DFT results

## EuO (#225)
B3LYP results
volume per atom: 17.4 Å3/atom
experimental value: volume = 17.01 Å³/atom (diffraction)

## alpha-V2O5 (Pmmn)
GGA-PBEsol results
ΔE_f: -2.32 eV/atom
experimental value: formation enthalpy = -1551 kJ/mol (orthorhombic, 298 K)

## Mn3B4 (#71)
r²SCAN results
magnetic moment per atom: 1.01 μ_B/atom

## spinel Cr2MgO4
optB86b-vdW results
remark: in its own antiferromagnetic order
magnetic moment per atom: 0.00 μ_B/atom

## ErAG (Al5Er3O12)
revPBE+D3 results
volume per atom: 10.7 Å3/atom
experimental value: volume = 10.75 Å³/atom (295 K, diffraction)

## C15 Co2Sc
vdW-DF2 results
volume per atom: 14.4 Å3/atom
experimental value: volume = 13.63 Å³/atom (diffraction)

## B1 LiH
HSEsol results
elastic stiffness constant C33: 91.6 GPa
elastic stiffness constant C44: 51.1 GPa
elastic stiffness constant C66: 51.1 GPa
experimental value: C44 = 47.2 GPa (0 K, adiabatic, 7Li isotope)

## chalcopyrite ZnGeAs2 (I-42d), on the r2SCAN structure
CAM-B3LYP results
computed band gap: 3.18 eV
experimental value: band gap = 1.16 eV (chalcopyrite)

## PbVO2(SeO3)F (Pbca)
r2SCAN0 results
computed band gap: 5.16 eV
experimental value: PbVO2(SeO3)F (orthorhombic): band gap = 2.69 eV

## scheelite-type SrMoO4 (I41/a)
GGA-PBE results
remark: without LO-TO splitting
maximum zone-center phonon frequency (no LO-TO splitting): 872 1/cm
experimental value: highest zone-centre phonon = 886 cm⁻¹ (powder, FT-Raman)

## β-Ga2O3 (#12)
PBE+D3 results
static ε_r: 12.0
experimental value: static permittivity = 10 (β, monoclinic)

## BaPd(IO3)4 (P1)
PBE+D3 results
lattice parameter along the a axis: 5.800 angstrom
b lattice parameter: 7.346 angstrom
length of lattice vector c: 8.068 angstrom
α: 105.27 °
β: 94.41 °
lattice angle γ: 112.73 °

## RhSi (P21/c)
GGA-PBEsol results
ΔE_f: -0.89 eV/atom
experimental value: RhSi (P213): formation enthalpy = -122.17 kJ/mol, or -0.63312 eV/atom

## In4Se3 (#58)
SCAN results
lattice parameter along the a axis: 12.434 angstrom
b lattice parameter: 15.645 angstrom
length of lattice vector c: 4.096 angstrom
experimental value: a = 12.308 Å (single crystal, single-crystal X-ray diffraction, on the paper's own axes)

## portlandite CaO2H2
LDA results
ΔE_f: -2.16 eV/atom
experimental value: formation enthalpy = -986.09 kJ/mol (portlandite, 298 K)

## beta-Ag2Te
GGA-PBE results
ΔE_f: -0.06 eV/atom
experimental value: formation enthalpy = -36 kJ/mol (298.15 K)

## trigonal Te (#152)
GGA-PBE results
volume per atom: 35.0 Å3/atom
experimental value: volume = 33.94 Å³/atom (diffraction)

## Ga3Pr3Ge2O10S3 (#190)
PBE+D3 results
ΔE_f: -2.16 eV/atom

## Rh2Ho (#227)
optB88-vdW results
ΔE_f: -0.80 eV/atom

## Ti3Na2O7 (#11)
AM05 results
volume per atom: 12.1 Å3/atom
experimental value: volume = 12.16 Å³/atom (diffraction)

## enargite-type Cu3PS4
OFR2 results
volume per atom: 16.9 Å3/atom
experimental value: volume = 17.52 Å³/atom (diffraction)

## TlTiO5P (#33)
PBE+D3 results
remark: D3 may have made this false; of the electrons alone, at long wavelengths
refractive index: 2.12
birefringence magnitude: 0.0770

## C15 CaAl2 (Fd-3m)
optB88-vdW results
bulk elastic modulus: 57 GPa
experimental value: bulk modulus = 47 GPa

## chalcopyrite CdSiAs2
r2SCAN+rVV10 results
ΔE_f: -0.19 eV/atom
experimental value: formation enthalpy = -74.5 kJ/mol

## chalcopyrite CdGeAs2
PBE+D3 results
polycrystalline shear modulus G: 27.5 GPa
aggregate Young's modulus: 71.4 GPa
effective isotropic Poisson ratio: 0.298
elastic stiffness constant C11: 85.8 GPa
elastic stiffness constant C12: 46.1 GPa
elastic stiffness constant C13: 47.6 GPa
experimental value: shear modulus = 29.5 GPa, Young's modulus = 76.2 GPa, Poisson's ratio = 0.32, C11 = 94.5 GPa (chalcopyrite, single crystal, 290 K, ultrasonic wave velocity), C12 = 60.5 GPa (single crystal), C13 = 59.7 GPa (chalcopyrite, single crystal, 290 K, ultrasonic wave velocity)

## SrSeO4 (#14)
GGA-PBE results
ΔE_f: -1.68 eV/atom
experimental value: formation enthalpy = -1156 kJ/mol (monoclinic)

## BaKB5O9 (#14)
BLYP results
ΔE_f: -2.67 eV/atom

## Th2Se5 (Pbcn), on the r2SCAN structure
LAK results
computed E_g (direct): 1.19 eV

## Bi2Ca (#63)
AM05 results
longitudinal sound velocity: 2.89 km s⁻¹
shear wave velocity: 1.58 km s⁻¹
Debye temperature: 168 K
experimental value: Debye temperature = 157 K (orthorhombic ZrSi2 type, single crystal, calorimetric, low-temperature specific heat in 500 Oe)

## Ag2MoO4 (Fd-3m)
B3LYP results
high-frequency dielectric constant: 4.05

## B2 NiAl (Pm-3m)
BLYP results
ΔE_f: -0.64 eV/atom
experimental value: formation enthalpy = -117 kJ/mol, or -0.606 eV/atom

## iseite (Mo3Mn2O8)
rev-vdW-DF2 results
lattice parameter along the a axis: 5.799 angstrom
length of lattice vector c: 10.139 angstrom
experimental value: a = 5.801, c = 10.273 Å (298 K, X-ray powder diffraction)